Task: estimate the r2SCAN+rVV10 result for W2Mo2Se3Te5 (Pm, no. 6) (+1.5% (001) biaxial strain, out-of-plane dimension fixed).
Answer: computed band gap E_g 0.0 eV

Task: estimate the GFN1-xTB (tight binding) result for a sheet of WMo2ReS8.
Answer: computed band gap E_g 0.0 eV

Q: What does HSE06@PBE give for Ga2PAs (P3m1) (at 1.5 GPa)?
A: The computed band gap E_g is 1.7 eV.
When Ga2PAs (alloy, F-43m) at ambient pressure is measured, the band gap is 2.0 eV (300 K).

Task: estimate the GGA-PBEsol result for GaAlN2 (P3m1) (P3m1 order with 33% unlike pairs).
Answer: computed band gap E_g 2.7 eV

Q: What does GGA-PBE give for BiSmCuO4 (I4mm, no. 107) (+2.4% [100] uniaxial strain, lateral dimensions fixed)?
A: The computed band gap E_g is 0.0 eV.

Q: What does GGA-PBEsol give for MnCoPdNi (Pmm2) (+2.25% biaxial strain in the (100) plane, other dimensions held)?
A: The computed band gap E_g is 0.0 eV.

Q: What does HSE give for Cs3BrI2 (P4/mmm)?
A: The computed band gap E_g is 5.0 eV.

Task: estimate the GGA-PBEsol result for LaB6 (lanthanum hexaboride) (Pm-3m, no. 221).
Answer: computed band gap E_g 0.0 eV

Task: estimate the HSE06@PBE result for AgLaO2 (R-3m, no. 166) (using the KLaO2 cell parameters).
Answer: computed band gap E_g 2.5 eV

Q: What does HSE give for BaCaHfTiO6 (F-43m, no. 216) (using the BaSrHfTiO6 cell parameters)?
A: The computed band gap E_g is 3.9 eV.

Q: What does HSE06@PBE give for Zn2SeTe (R3m) (-3% biaxial strain in the (0001) plane)?
A: The computed band gap E_g is 1.2 eV.
In the lab, unstrained ZnSe0.5Te0.5 (alloy, F-43m) shows a band gap of 2.12 eV.

Task: estimate the rev-vdW-DF2 result for Zr4HfO10 (R-3m) (at 8 GPa).
Answer: computed band gap E_g 3.6 eV

Q: What does HSE give for FeAs2 (iron diarsenide) (Pnnm, no. 58)?
A: The computed band gap E_g is 1.5 eV.
In experiments on it, the band gap is 0.2 eV (marcasite, single crystal, electrical resistivity).

Q: What does GGA-PBE give for Tl2AgTiF6 (Fm-3m) (+1.5% biaxial strain in the (001) plane, other dimensions held)?
A: The computed band gap E_g is 0.0 eV.

Q: What does GW (G₀W₀@PBE) give for ZnO (zinc monoxide)?
A: The computed band gap E_g is 1.8 eV.
Experimentally, it has a band gap of 3.3 eV (hexagonal).

Task: estimate the PBEsol+SOC result for Ti4Hf2CN (P-3m1, no. 164) (using the Ti4V2CN cell parameters).
Answer: computed band gap E_g 0.0 eV